Crystal & Symmetry & Case & Theory & Result & observed \\
\hline
ε-Au₃In & - & (100) surface plane, 9.4-Å-thick slab & BLYP & electron work function 4.54 eV & - \\
α-GeSe & Pnma & sheet, 2 layers & PBE0@PBE & computed minimum direct energy gap 2.090 eV & GeSe (Pnma): smallest direct gap = 1.52 eV (nanostructure, 4 layers, diffuse reflectance) \\